{"compound": "TiV2C2", "space_group": "R-3m, no. 166", "method": "OFR2", "cell volume per atom [A^3/atom]": 11}
{"compound": "VCoSi", "space_group": "F-43m, no. 216", "method": "MS2", "cell volume per atom [A^3/atom]": 13, "experiment": "VCoSi (Pnma): volume = 12.23 Å³/atom (293 K, diffraction)"}
{"compound": "GaAl4As4P", "space_group": "I-4m2, no. 119", "method": "r²SCAN", "cell volume per atom [A^3/atom]": 22}
{"compound": "NiNbVO6", "space_group": "P1, no. 1", "method": "r²SCAN", "cell volume per atom [A^3/atom]": 11}